r²SCAN gives an As-for-Si substitution (AsSi) in orthorhombic platinum monosilicide in #62 (1-in-16 replacement) a substitution energy of 1.24 eV.
As measured, In5P3As2 (alloy, F-43m) has a band gap of 0.93 eV (film, 4 K, photoluminescence). WC gives the (100) surface of In5P3As2 in I-4m2 (6.4 Å film) a calculated smallest direct gap of 0.995 eV.
r²SCAN predicts that Cd4 Hg1 Mg1 S2 Se4 in #8 has an electron effective mass of 0.12 m_e.
In experiments on GaTe (P63/mmc), the smallest direct gap is 1.45 eV (film, optical transmission). PBEsol+D3 gives a sheet of hexagonal GaTe in P63/mmc (2 layers) a calculated smallest direct gap of 1.385 eV.
GGA-PBE gives a neutral P vacancy defect (VP) in Ba1 P2 Ru2 in #139 (25 atoms/cell) a density of states within about 0.4 eV of the Fermi level of 0.547 states/eV per atom.
HSE06@PBE predicts that NaLiTa2O6 in R3 has a calculated band gap of 5.17 eV.
Measurements on bulk HfO2 (phase not stated) find a smallest direct gap of 5.9 eV. HSE06@PBE predicts that a (001)-oriented rutile hafnium dioxide surface in #136 (t_film = 4.8 Å) has a calculated smallest direct gap of 4.107 eV.
GGA-PBE gives Hf3 N6 Nb2 Zr1 in #156 a density of states within about 0.4 eV of the Fermi level of 0.345 states/eV per atom.